Computed values

formula  space group  case  method  remark  result  measured
monoclinic CuLa4O7  C2/m, No. 12  at 10 GPa  r2SCAN  -  cell volume per atom 14.1 Å3/atom  -
rhombohedral Cu4Fe3  R3, No. 146  +3% equibiaxial strain in (10-10)  PBEsol+DMFT  -  largest paramagnetic-state d-shell local moment at long times 2.106 μB; maximum instantaneous local moment of a d shell 2.503 μB  -
AsOF  P21  -  HSE06+BSE  -  binding energy of the lowest Q = 0 exciton 1.209 eV; energy of the first bright exciton 4.415 eV; 589 nm refractive index with excitonic contributions included 1.957  -
orthorhombic Sc3LaO6  Imm2, No. 44  -0.5% equibiaxial strain in (010)  mBJ  -  computed energy band gap 4.29 eV  -
Zn4P6N12S  I-43m  -3% uniaxial strain along [111]  PBEsol  -  energy relative to the unstrained structure 8.219 meV/atom; uniaxial normal stress (compression negative) -6.981 GPa  -
rhombohedral SnPb4Se2Te3  R-3m, No. 166  +1.5% equibiaxial strain in (0001)  PBEsol  -  energy relative to the unstrained structure 2.765 meV/atom; mean in-plane normal stress in the tension-positive convention 0.958 GPa  -
tetragonal Co2YGe2  I4/mmm, No. 139  -  LDA  -  average DOS within approximately ±0.4 eV of the Fermi level 0.713 states/eV per atom  -
MgCu2-type Fe2Zr  -  -  r2SCAN  -  cell volume per atom 14.8 Å3/atom  volume 14.83 Å³/atom (diffraction)
monoclinic ordered Ge0.5Si2.5C  Pm, No. 6  -  BEEF-vdW  doubtful: the k-mesh, or the interpolation on it, may be too coarse  average DOS within approximately ±0.2 eV of the Fermi level 0.192 states/eV per atom  -
tetragonal ZnAu2LaSb  P4/nmm, No. 129  -  r2SCAN  -  D_calc 10.55 g/cc; average nearest-neighbour interatomic distance 2.807 Å; length of lattice vector a 4.521 Å; lattice parameter c 11.09 Å; mean Sb-site bond distance (CN = 5) 2.774 Å  -
rhombohedral Ag2LiPCl6  R3, No. 146  -1% equibiaxial strain in (0001)  HSE06+D3  -  cell volume per atom 32.9 Å3/atom  -
rhombohedral Bi4Au3AgO8  R-3m, No. 166  -  r2SCAN  -  E_form -0.74 eV per atom  -